Computed values

Task: estimate the DFT (PBE) result for the (1 0 0) Cs$_{2}$Li$_{5}$Pt$_{10}$ surface [Amm2, orthorhombic].
Answer: work function 1.35 eV

Task: estimate the r2SCAN meta-GGA result for Na3IrCl6 [P-31c, #163].
Answer: formation energy -1.54 eV per atom

Task: estimate the VASP (HSE06, coarse mesh) result for GaSb subjected to a strain of +1.4%.
Answer: log10 of the direct electron Auger coefficient Cn -28.55 cm⁶/s, log10 of the direct hole Auger coefficient Cp -28.43 cm⁶/s and height of the lowest X or L valley 0.264 eV

Q: What does r2SCAN+rVV10 give for delafossite CuAlO$_{2}$ [R-3m, rhombohedral]?
A: The density is 5.18 g/cm³, the energy above competing phases is -24 meV/atom and the cohesive energy is 5.72 eV/atom.
Experimentally, it has a density of 5.104 g/cm³ (rhombohedral, X-ray).

Task: estimate the VASP (PBE) result for a WZ-SiC layer (thickness d = 10 µm, doping N = 7 × 10¹⁵ cm⁻³).
Answer: breakdown voltage 1010 V, peak field at breakdown 1.63 MV/cm and field at which electrons ionise 10⁴ times per cm 1.77 MV/cm

Task: estimate the r2SCAN meta-GGA result for Si: the Si(001) surface with 2 Ge and 3 H added, structure 1ad580.
Answer: energy from the start -0.15 eV

Task: estimate the r2SCAN+rVV10 result for ZnO$_{2}$ [Pa-3, cubic].
Answer: formation energy -0.95 eV per atom
When it is measured, the formation enthalpy is -300 kJ/mol, or -1.04 eV/atom.

Task: estimate the r2SCAN meta-GGA result for the (110) surface of L12 Pt3Ga [Pm-3m].
Answer: work function 5.05 eV

Q: What does VASP (r2SCAN) give for arsenic-doped silicon (3×10¹⁴ cm⁻³) at a strain of −0.4% (remark: the next with an even envelope)?
A: The splitting to the next level is 9.74 meV.

Q: What does r2SCAN+rVV10 give for Pb2CdTeO6 [R-3]?
A: The formation energy is -1.33 eV per atom.

Task: estimate the r2SCAN meta-GGA result for Pt$_{2}$Si$_{3}$ [P6$_{3}$/mmc, hexagonal].
Answer: formation energy -0.54 eV per atom

Q: What does r2SCAN+rVV10 give for BiHgO$_{2}$Cl [Cmcm, orthorhombic]?
A: The formation energy is -0.99 eV per atom.

Q: What does r2SCAN+rVV10 give for YPd2P2 [I4/mmm]?
A: The formation energy is -1.03 eV per atom.

Q: What does r2SCAN meta-GGA give for Pb$_{3}$O$_{2}$Se [C2/m, monoclinic]?
A: The net magnetic moment is 0.00 μB per atom.

Task: estimate the VASP (PBEsol) result for GaP with an InP content of 47% and magnesium doping of 10^15.4 cm⁻³, for a growth temperature of 600 °C and an anion share of 0.7.
Answer: log10 of the holes per cm³ 15.40, acceptor level 0.0364 eV and supersaturation -0.514 eV

Q: What does r2SCAN+rVV10 give for AgTe$_{2}$I [P2$_{1}$/c, monoclinic]?
A: The net magnetic moment is 0.00 μB per atom.

Q: What does r2SCAN+rVV10 give for Ca$_{2}$(O$_{2}$)Cl$_{2}$ [C2/m, monoclinic]?
A: The net magnetic moment is 0.00 μB per atom.

Task: estimate the r2SCAN meta-GGA result for K$_{4}$Ti$_{2}$(PO$_{4}$)F$_{9}$ [P2$_{1}$/c, monoclinic].
Answer: net magnetic moment 0.00 μB per atom

Task: estimate the DFT (PBE) result for the (1 1 1) LaY$_{3}$ surface [Pm-3m, cubic].
Answer: surface energy 0.89 J/m²

Task: estimate the r2SCAN meta-GGA result for Na$_{2}$MoO$_{4}$ [C2/c, monoclinic].
Answer: volume 13.6 Å³ per atom
As measured, Na2MoO4 (Fd-3m) has a volume of 13.50 Å³/atom (298 K, diffraction).

Task: estimate the r2SCAN meta-GGA result for the (0 0 1) CaLa$_{3}$AlSi$_{5}$ surface [Amm2, orthorhombic].
Answer: surface energy 0.64 J/m²

Q: What does HISS give for TlAlF$_{4}$ [C2/c, monoclinic]?
A: The calculated band gap by HISS is 5.67 eV and the calculated excess of the least direct gap over the band gap by HISS is 0.26 eV.

Task: estimate the r2SCAN+rVV10 result for AcRh [Pm-3m, cubic].
Answer: volume 24.9 Å³ per atom

Q: What does r2SCAN meta-GGA give for the (1 3 0) β-WB surface [Cmcm, orthorhombic]?
A: The work function is 4.81 eV.